DFT results

With r²SCAN, we obtain for NiMg4O5 (space group I4/m, No. 87) an enthalpy of formation of -2.6 eV per atom.

With PBEsol, we obtain for Pt2CuBe (space group Fm-3m) a shear modulus of 66.4 GPa and a modulus of elasticity in tension of 182 GPa.

Calculations on Li3Be2PO4F4 (space group R3, No. 146) with r²SCAN yield a theoretical density of 2.45 g/cc, an E_hull (compound itself excluded from the hull) of -4 meV atom⁻¹ and a cohesive energy E_c of 5.21 eV per atom.

Calculations on YFeO2(AsO4) (space group P21/m) with r²SCAN+U+rVV10 yield a magnetization M of 0.0 μ_B/atom.

Calculations on SnY2Se4 (space group Cmc21, No. 36) with r²SCAN+rVV10 yield a V/N of 28 Å3/atom.

Calculations on Pd4TiSc3Sb4 (space group P-43m, No. 215) with r²SCAN+rVV10 yield a V/N of 21 Å3/atom.

With r²SCAN+U, we obtain for MnNi2Mg4O8 (space group Pmmn, No. 59) a calculated VBM–CBM gap of 2.7 eV.

Calculations on Te2S3 (space group P21, No. 4) with r²SCAN+rVV10 yield a theoretical density of 3.90 g/cc, an E_hull (compound itself excluded from the hull) of 21 meV atom⁻¹ and a cohesive energy E_c of 2.83 eV per atom.

With r²SCAN, we obtain for Pd12Co3Ti4Sc (space group R3m, No. 160) (remark: the magnetic order is undecided) a magnetization M of 0.1 μ_B/atom.

Calculations on SmMnAlGe (space group Cmcm) with r²SCAN yield an enthalpy of formation of -0.6 eV per atom.

With r²SCAN, we obtain for TiBaP2 (space group I-42d, No. 122) a V/N of 28 Å3/atom.

With r²SCAN, we obtain for AlMnBa2N3 (space group C2/c, No. 15) a V/N of 19 Å3/atom.

With r²SCAN, we obtain for Mo3GaO6 (space group P1, No. 1) (remark: the magnetic order is undecided) a maximum local moment m_max of 0.26 μB, a J_s of 0.00 T, a modulus of the electron spin polarization P(E_F) of 28 % and a FM stabilisation energy against the most favourable competing order of -2 meV per magnetic atom.

With r²SCAN+rVV10, we obtain for Bi3Co (space group R32, No. 155) a calculated VBM–CBM gap of 0.0 eV. In the lab, Bi3Co (Pnma) shows a band gap of 0 eV (a metal, no gap).

Calculations on NiCuO2 (space group C2/m, No. 12) with HSE06 fit to orders, Monte Carlo (remark: classical, and 511 K with the quantum factor) yield a Néel temperature from HSE06 energy mapping of 206 K.

Calculations on HfCrTe4 (space group P2/m, No. 10) with r²SCAN+rVV10 (remark: the magnetic order is undecided) yield a magnetization M of 0.4 μ_B/atom.

With AFQMC on cohesion (with the RPA's size correction), we obtain for Li4Ca2MgSi2N6 (space group C2/m) an AFQMC cohesive energy of 4.49 eV per atom and a ratio of the correlation contribution to the total cohesive energy of 41 %.

With r²SCAN+U+rVV10, we obtain for CuFeO3H2F (space group P-1, No. 2) a compression modulus of 104 GPa.

Calculations on the (102) surface of BeV12Nb4SiB8 (space group P4/mcc, No. 124) with r²SCAN yield a γ_surf of 3.3 J m⁻².

Calculations on Ta2TiO7 (space group Pnna, No. 52) (treated as non-magnetic) with r²SCAN+rVV10 yield an enthalpy of formation of -3.2 eV per atom.

With r²SCAN, we obtain for ordered Ti2Co3RhIn1.5Ga0.5 (space group R-3m, No. 166) a maximum local moment m_max of 1.48 μB, a J_s of 0.00 T, a modulus of the electron spin polarization P(E_F) of 0.00 % and a FM stabilisation energy against the most favourable competing order of -62 meV per magnetic atom.

With r²SCAN, we obtain for AlGe3N5 (space group C2/m, No. 12) an enthalpy of formation of -0.4 eV per atom.

With HSE06, we obtain for Sr2HfS4 (space group I-42d) a calculated minimum vertical gap between the valence and conduction bands of 2.27 eV.

With r²SCAN, we obtain for Mn2Co3Ir (space group P-3m1) a calculated VBM–CBM gap of 0.0 eV.

Calculations on FeNi (space group R-3m) with r²SCAN yield a compression modulus of 189 GPa.

Calculations on CrFeMnLaN4 (space group P21/c, No. 14) with r²SCAN yield a magnetization M of 0.0 μ_B/atom.

Calculations on SnSiO4 (space group P21) with r²SCAN+rVV10 yield a V/N of 12 Å3/atom.

With HSE06+D3, we obtain for Co2Sr3O5Br2 (space group Cmce, No. 64) a calculated VBM–CBM gap of 3.0 eV.

With r²SCAN, we obtain for Li2MnGa (space group F-43m) a V/N of 15 Å3/atom.

With r²SCAN, we obtain for RuCa2O5 (space group P-1, No. 2) a theoretical density of 3.48 g/cc, an E_hull (compound itself excluded from the hull) of 99 meV atom⁻¹ and a cohesive energy E_c of 5.20 eV per atom.

With r²SCAN, we obtain for GeO2 (space group I-42d) an enthalpy of formation of -1.7 eV per atom. Experimentally, GeO2 (phase not stated) has a formation enthalpy of -580 kJ/mol, or -2.004 eV/atom (298 K).

With r²SCAN, we obtain for Co2Mn2LiSb2 (space group P-4m2, No. 115) a shear modulus of 66 GPa and a modulus of elasticity in tension of 161 GPa.